Calculated properties

* cubic Sc3FeO (Pm-3m), under biaxial strain of -1.5% in the (111) plane: AM05 electronic DOS in a window of about ±0.2 eV centered on the Fermi energy 1.182 states/eV per atom, spin polarization P close to the Fermi level 16.09 %, largest on-site spin moment 2.255 Bohr magnetons
* rhombohedral ordered Sc0.5In0.5N (R3m), under biaxial strain of -1% in the (0001) plane: PET-MAD-S 1.6+D3(BJ) (machine-learned potential) minimum optical phonon frequency ω_min at the Γ point (imaginary modes negative) 101.5 cm⁻¹, isotropic average of the lattice thermal conductivity tensor at room temperature 64.98 W m-1 K-1, lattice contribution to the thermal conductivity normal to the c axis at room temperature 75.50 W m-1 K-1, κL,c(300 K) 43.95 W m-1 K-1, directionally averaged lattice thermal conductivity at room temperature without isotope scattering 65.31 W m-1 K-1
* orthorhombic NbTaCo (Imma): PBEsol heat of formation -0.05 eV atom⁻¹
* tetragonal ZnY2ScC (P4/mmm): r2SCAN electronic DOS in a window of about ±0.2 eV centered on the Fermi energy 0.776 states/eV per atom
* rhombohedral ordered AgMg0.5Hg0.5F3 (R-3): rev-vdW-DF2 electron effective mass 0.45 m0
* orthorhombic PtCo2 (Cmcm): r2SCAN+rVV10 net spin moment 1.40 μ_B/atom
* cubic TiRuIrGa (F-43m): PET-OMAD-S (machine-learned potential) B0 226 GPa
* rhombohedral MgGeSe3 (R-3): TASK calculated band gap Eg 0.92 eV
* rhombohedral Cd2HfSnO6 (R3), under biaxial strain of -1.5% in the (0001) plane: PBEsol static εr 19.2
* Pb4Ta2O9 (P63/m): HSE06 heat of formation -1.90 eV atom⁻¹
* cubic K2NaBi (F-43m): PET-OMat-S (machine-learned potential) volume per atom 36.6 Å3/atom
* tetragonal MgNi2In (P4/mmm): HSE06 elastic stiffness coefficient c13 104.8 GPa, elastic stiffness coefficient c33 142.1 GPa, elastic stiffness coefficient c44 76.78 GPa, polycrystalline Poisson's ratio ν (Hill average) 0.337, longitudinal wave velocity of the polycrystalline aggregate 4.821 km s⁻¹, polycrystalline transverse sound velocity 2.390 km s⁻¹
* monoclinic Cu2HgSnSe3Te (Cm), under biaxial strain of -1.5% in the (010) plane: r2SCAN cell parameter a 8.314 Å, unit cell dimension b 8.544 Å, length of lattice vector c 7.079 Å, volumetric mass density 6.575 g/cm3, mean distance to the closest neighbouring atom 2.482 Å, smallest first-neighbour distance of selenium 2.398 Å
* PtSi2 (Fm-3m): PET-OMat-S (machine-learned potential) (remark: without LO-TO splitting) highest-frequency Γ mode without LO–TO splitting 267 cm⁻¹
* LiLa2AuO2Se2 (P-4m2): PBEsol (remark: doubtful) static εr 21.8
* rhombohedral LuZrPSe (R3m): PBEsol (remark: without LO-TO splitting) highest-frequency Γ mode without LO–TO splitting 368 cm⁻¹
* tetragonal VMnIn (I4mm): optB88-vdW heat of formation 0.08 eV atom⁻¹
* tetragonal TiMoRu3Co3 (P-4m2): BLYP heat of formation -0.13 eV atom⁻¹
* trigonal Pd9Mg2Cd (P-3m1): PBEsol heat of formation -0.38 eV atom⁻¹
* cinnabar-type cadmium telluride (P3_121), +1% strain applied along the [1-100] axis: Stillinger-Weber (force field) volume per atom 32.6 Å3/atom [measured: unstrained CdTe (F-43m): volume = 34.01 Å³/atom (diffraction)]
* rhombohedral ordered Mg0.5Cd0.5SiS3 (R3): PBEsol volume per atom 18.1 Å3/atom
* monoclinic PS2 (C2): rVV10 minimum optical phonon frequency ω_min at the Γ point (imaginary modes negative) 35.20 cm⁻¹
* monoclinic B2Al2NAsP2 (C2): PBEsol volume per atom 13.6 Å3/atom
* cubic ordered Mg0.25Cd0.75Se (P-43m): r2SCAN (remark: without LO-TO splitting) highest-frequency Γ mode without LO–TO splitting 276 cm⁻¹
* orthorhombic ordered Si0.5Ge0.5 (Pmma): vdW-DF-cx volume per atom 22.0 Å3/atom
* tetragonal NbVAl2 (I4/mmm): r2SCAN volumetric mass density 5.325 g/cm3, mean distance to the closest neighbouring atom 2.732 Å, cell parameter a 3.864 Å, length of lattice vector c 8.262 Å, avg. NN distance at the Nb site (12 neighbors) 2.796 Å
* tetragonal Ta2Ru (I4/mcm): HSE06 (remark: doubtful: it includes the strain energy of another functional's geometry) heat of formation -0.20 eV atom⁻¹
* tetragonal ScIrPtSn (I-4m2): PBEsol elastic Debye temperature θD 301.4 K
* rhombohedral ordered Cd0.2Zn0.8S (R3m), +1.8% shear deformation between [0001] and [11-20]: PBEsol calculated minimum direct energy gap 1.542 eV [measured: Cd0.2Zn0.8S (alloy, F-43m): band gap = 3.25 eV (film, 190 nm, optical absorption)]
* cubic LiZrIrSn (F-43m): HSE06 (remark: without LO-TO splitting) highest-frequency Γ mode without LO–TO splitting 387 cm⁻¹
* triclinic BaCu2TiTe3Se (P1): PBEsol polycrystalline transverse sound velocity 1.621 km s⁻¹, elastic Debye temperature θD 176.1 K
* monoclinic ordered W0.2Mo0.8 (C2/m): PET-OMAD-S (machine-learned potential) (remark: without LO-TO splitting) highest-frequency Γ mode without LO–TO splitting 246 cm⁻¹